First-principles data

With PBEsol+DMFT, we obtain for NbPd3Au5 in Imm2 a largest lasting moment of a d shell in the paramagnet of 0.441 μB, a largest instantaneous moment of a d shell of 1.818 μB and a mass enhancement of the quasiparticles of 1.159. Calculations on trigonal Fe5Pd in P-3m1, #164 with EAM (force field) yield a volume of 12.5 Å³/atom. Calculations on tetragonal Ir8Ge in I4/mmm, #139 (under biaxial strain of +3% in the (110) plane) with DFT-LDA yield a density of states within about 0.2 eV of the Fermi level of 1.132 states/eV per atom. With PET-MAD-S 1.6 (machine-learned potential), we obtain for orthorhombic Nb2Al3 in Cmcm, #63 a volume of 16.3 Å³/atom. With HISS, we obtain for cubic Ti6PtIn in Pm-3, #200 (at 1.5 GPa) a density of states within about 0.2 eV of the Fermi level of 0.561 states/eV per atom. Calculations on trigonal KCdCrBr6 in P312, #149 with CAM-B3LYP yield a magnetic moment of 0.33 μB/atom. Calculations on tetragonal HfFePd6 in P4/mmm, #123 with HSE03 (remark: not the ground state; doubtful: the average over energy may be far from the value at the Fermi level itself, and can even change the other way) yield a density of states within about 0.4 eV of the Fermi level of 0.288 states/eV per atom. Calculations on SnHgSe2 in I-42d with HSE06 hybrid DFT yield a calculated smallest direct gap of 1.528 eV and a hole mass (harmonic mean over directions) of 0.887 m_e. With PET-OMat-S (machine-learned potential), we obtain for rhombohedral In5Ga2PSb6 in R3m, #160 a lowest optical phonon at the zone centre (negative if imaginary) of 19.96 cm⁻¹. Calculations on kesterite Cu2ZnSnSe4 in I-4 (+2.25% biaxial strain in the (110) plane) with PET-OMat-S+D3(BJ) (machine-learned potential) yield a volume of 23.5 Å³/atom. As measured, unstrained Cu2ZnSnSe4 (I-42m) has a volume of 22.93 Å³/atom (diffraction). With PBEsol+DMFT, we obtain for tetragonal FeO in I4/mmm, #139 (at the lattice parameters of FeN) a largest lasting moment of a d shell in the paramagnet of 3.778 μB and a largest instantaneous moment of a d shell of 3.807 μB. Calculations on orthorhombic Rh3Co4Ag in Pmm2, #25 with GGA-PBEsol yield a magnetic moment of 1.06 μB/atom. With r2SCAN meta-GGA, we obtain for tetragonal RuAu6Al in P4/mmm, #123 a density of states within about 0.4 eV of the Fermi level of 0.483 states/eV per atom and a largest spin moment on one atom of 1.434 μB. Calculations on Sn4S6TeSe in Pm (on the lattice of W4S6TeSe) with r2SCAN+rVV10 yield a density of states within about 0.4 eV of the Fermi level of 0.327 states/eV per atom. Calculations on tetragonal Mn6GaGe in P4/mmm, #123 with PBEsol+DMFT (remark: not the ground state) yield a largest lasting moment of a d shell in the paramagnet of 2.188 μB and a largest instantaneous moment of a d shell of 2.752 μB. Calculations on cubic NaCaTlSn in F-43m, #216 with GGA-PBEsol yield a volume of 26.9 Å³/atom.